crystal & symmetry & system & theory & result & measured \\
\hline
potassium tetratitanate (K$_{2}$Ti$_{4}$O$_{9}$) & No. 12 & - & DFT-HSE06 & optical permittivity ε$_{opt}$ 3.76; lowest optical phonon frequency at Γ 68 1/cm; maximum phonon frequency ω$_{max}$ at Γ (with NAC) 983 1/cm & - \\
ZrSnO$_{3}$ & No. 148 & - & Boltzmann equation in r2SCAN+rVV10 & off-diagonal fraction κ$_{OD}$/κ$_{L}$ at 300 K (BTE, r2SCAN) 1.86 %; r2SCAN Boltzmann-equation mean phonon linewidth relative to frequency at 300 K 2.10 %; mean κ$_{lat}$ at T = 300 K obtained by solving the phonon Boltzmann equation with r2SCAN force constants 10.84 W/mK & - \\
WSn$_{2}$ & No. 70 & - & Eliashberg theory (on r2SCAN's linear response, with PBEsol's spin-orbit correction) & γ (r2SCAN, with SOC correction if any) 3.79 mJ/(mol K²); r2SCAN superconducting critical temperature from the anisotropic Eliashberg equations with any spin–orbit coupling (SOC) correction applied 0.1 K; electron-phonon coupling parameter λ$_{el}$-ph 0.31; T$_{c}$ from the isotropic Eliashberg equations using r2SCAN with any SOC correction applied 0.0 K; product λ⟨ω²⟩ of EPC constant and mean square phonon frequency in r2SCAN, with any SOC correction 73 meV²; logarithmically averaged phonon energy ħω_log 13.9 meV & - \\
Zn$_{3}$BeO$_{4}$ & No. 121 & - & G0W0 from r2SCAN (with r2SCAN's spin-orbit coupling added) & theoretical direct QP gap (G₀W₀+SOC) 3.98 eV; theoretical ΔE$_{g}$ (direct minus fundamental, SOC-corrected G0W0) 0.00 eV & - \\
cubic tin tungstate & - & - & DFT-r2SCAN & ε$_{elec}$ from r2SCAN 4.01 & - \\
TaMn$_{3}$ & No. 225 & j: 1.05, double counting: fixed, bands: r2scan, kelvin: 600, wavelength: 5000 & r2SCAN+DMFT at 600 K with J = 1.05 eV and a fixed double counting, paramagnetic, from the conductivity under 0.5 eV & DMFT plasma energy from the partial conductivity sum rule with a cutoff of 0.5 eV 4.36 eV & - \\
KInO & No. 12 & - & DFT-HSE06 & theoretical band gap 0.87 eV & - \\
M'-type lutetium tantalate & - & temperature: 300 & r2SCAN+U & maximum directional κ$_{L}$ at 300 K from the r2SCAN+U phonon Boltzmann transport equation 6.08 W/mK; average lattice thermal conductivity of the isotopically pure crystal at 300 K (BTE, r2SCAN+U) 4.80 W/mK; four-phonon scattering fraction for heat-carrying modes at 300 K from the Boltzmann transport equation with r2SCAN+U 8.5 %; mean free path at which the normalized cumulative κ$_{ph}$ reaches 0.5 at 300 K in r²SCAN+U BTE calculations 12.3 nm; κ$_{ph}$,a (300 K, r2SCAN+U BTE) 5.49 W/mK; r2SCAN+U phonon thermal conductivity in the b direction at 300 K from the Boltzmann transport equation 3.02 W/mK & - \\
aluminum nitride (AlN) & - & - & DFT-r2SCAN & density 3.27 g/cm³; decomposition energy (negative if stable) -1623 meV/atom; cohesive energy (E$_{coh}$) 5.82 eV per atom & density = 3.26 g/cm³ (point group 6mm), cohesive energy = 5.85 eV per atom (with the zero-point energy taken out) \\
CaMg$_{4}$Zn(012) surface & No. 51 & - & DFT-PBEsol & specific surface energy 0.79 J/m² & - \\
Na3TeF & Pm-3m & (100) surface & DFT-r2SCAN & specific surface energy 0.53 J/m² & - \\
ScGa(BO$_{3}$)$_{2}$ & No. 148 & - & DFT-r2SCAN & net magnetization 0.00 μB per atom & - \\